Calculated properties

orthorhombic Pd1 Pt2 Si1 (space group Fmmm, orthorhombic) by r2SCAN -> formation energy -0.5 eV per atom
α-MoB by r2SCAN -> density of states within about 0.2 eV of the Fermi level 0.312 states/eV per atom
tetragonal Cd1 Hg3 Te4 (space group I-42m, tetragonal) by PET-OMat-S (machine-learned potential) -> formation energy -0.2 eV per atom
cubic Al2 Mg6 N1 (space group Fm-3m, cubic), on the lattice of Mg6In2N by HSE06 -> density of states within about 0.2 eV of the Fermi level 0.402 states/eV per atom
monoclinic Hf1 Lu2 O5 (space group C2/c, monoclinic) by HSE06 -> theoretical band gap 6.2 eV
orthorhombic Ru6 Ta1 Zn3 Zr2 (space group Cmmm, orthorhombic) by AM05 (remark: doubtful: it includes the strain energy of another functional's geometry) -> formation energy -0.3 eV per atom
monoclinic C2 Ca1 N2 Se2 (space group C2/c, monoclinic), +3.6% uniaxial strain along [010] by PBEsol (remark: without LO-TO splitting) -> highest zone-center phonon frequency 2021 cm⁻¹
orthorhombic Mg1 Pb1 Sn1 Te3 (space group Imm2, orthorhombic) by HISS -> theoretical band gap 0.5 eV
orthorhombic As2 S1 Sc3 (space group Immm, orthorhombic), -1% biaxial strain in the (100) plane by r2SCAN -> energy relative to the unstrained cell 2.507 meV/atom, mean in-plane stress, positive in tension -2.085 GPa
tetragonal Co2 Dy1 Ti2 (space group I4/mmm, tetragonal), +1.5% uniaxial strain along [100] by PBEsol+U+SOC -> net magnetic moment 1.0 μB per atom
monoclinic Al3 Ga1 N4 (space group C2/m, monoclinic), -1% biaxial strain in the (001) plane by HSE06 -> theoretical band gap 4.6 eV [expt.: Al3 Ga1 N4 (alloy, P63mc): band gap 5.2 eV (film, doped, 295 K, photoluminescence)]
NiZrO3 (space group R-3) by HSE06 -> theoretical band gap 4.7 eV
tetragonal Ca1 Ge1 Pt1 Si2 (space group I4mm, tetragonal) by PET-OMat-S (machine-learned potential) -> volume 19 Å³ per atom
orthorhombic Li1 Zr3 (space group Cmcm, orthorhombic) by PBEsol (remark: without LO-TO splitting) -> highest zone-center phonon frequency 358 cm⁻¹
orthorhombic As4 Ga3 In1 (space group Amm2, orthorhombic) by r2SCAN -> lattice constant a 4.085 Å, lattice constant b 8.178 Å, lattice constant c 11.57 Å, density 5.359 g/cm³, mean distance to the nearest neighbour 2.476 Å
Au2CdSnS4 (space group I-42m) by TPSS (remark: doubtful: it includes the strain energy of another functional's geometry) -> formation energy -0.1 eV per atom
Sc2Si (space group P63/mmc) by HSE12+SOC -> theoretical band gap 0.0 eV
InGa2P2As (space group I-4m2) by PBEsol -> theoretical band gap 0.7 eV
orthorhombic Al1 Bi1 In1 Sb1 (space group Pmm2, orthorhombic) by vdW-DF2 -> formation energy -0.1 eV per atom
monoclinic Ti1 Zn5 (space group P2/m, monoclinic) by HISS -> theoretical band gap 0.0 eV
rhombohedral Hf1 In1 S1 Se1 (space group R3m, rhombohedral) by HSE06 -> density of states within about 0.2 eV of the Fermi level 0.353 states/eV per atom, mean Fermi velocity 6.390 10⁵ m/s
hexagonal Ga3 Ni1 Ru2 Zr3 (space group P-62m, hexagonal) by BEEF-vdW -> density of states within about 0.2 eV of the Fermi level 0.667 states/eV per atom
BeZn3S4 (space group I-42m) by PBEsol -> bulk modulus 83 GPa
hexagonal Cu2 Ga3 Y1 (space group P6/mmm, hexagonal) by PET-MAD-S 1.6 (machine-learned potential) -> elastic constant C44 48.80 GPa, Poisson's ratio (Hill average) 0.258, longitudinal speed of sound in a polycrystal 4.537 km/s, transverse speed of sound in a polycrystal 2.590 km/s, elastic Debye temperature 339.1 K
orthorhombic C1 Si5 (space group Imm2, orthorhombic) by revTPSS (remark: doubtful: it includes the strain energy of another functional's geometry) -> formation energy 0.1 eV per atom
CuInSSe (space group I212121), -2.25% uniaxial strain along [001], other dimensions held by r2SCAN (remark: without LO-TO splitting) -> highest zone-center phonon frequency 309 cm⁻¹
orthorhombic In1 P1 S4 (space group I222, orthorhombic) by HSE06+D3 (remark: doubtful: it relaxed to a cell whose proportions differ from the given one's by over 8%) -> theoretical band gap 3.4 eV [expt.: In1 P1 S4 (I-4): band gap 3.44 eV]
Sc2RuPt (space group P4/mmm) by PET-OMat-S (machine-learned potential) -> elastic constant C44 54.48 GPa, Poisson's ratio (Hill average) 0.313, longitudinal speed of sound in a polycrystal 4.822 km/s, transverse speed of sound in a polycrystal 2.515 km/s, elastic Debye temperature 324.7 K
tetragonal B1 Cu2 Ga1 S4 (space group I-4, tetragonal) by mTASK -> hole mass (harmonic mean over directions) 1.125 m_e
orthorhombic Au5 Cr1 (space group Cmmm, orthorhombic), -2.25% biaxial strain in the (001) plane, other dimensions held by HSEsol -> density of states within about 0.4 eV of the Fermi level 0.204 states/eV per atom, largest spin moment on one atom 4.019 μB, energy relative to the unstrained cell 18.93 meV/atom, mean in-plane stress, positive in tension -8.541 GPa
orthorhombic Mo1 Nb1 Si6 W1 (space group Fmm2, orthorhombic) by LDA -> formation energy -0.5 eV per atom
orthorhombic Au1 Cu1 Pd1 Zr1 (space group Pmmm, orthorhombic) by r2SCAN -> density 11.48 g/cm³, mean distance to the nearest neighbour 2.744 Å, lattice constant a 3.812 Å, lattice constant b 3.947 Å, lattice constant c 4.405 Å, mean distance from the Cu site to its 12 nearest neighbours 2.871 Å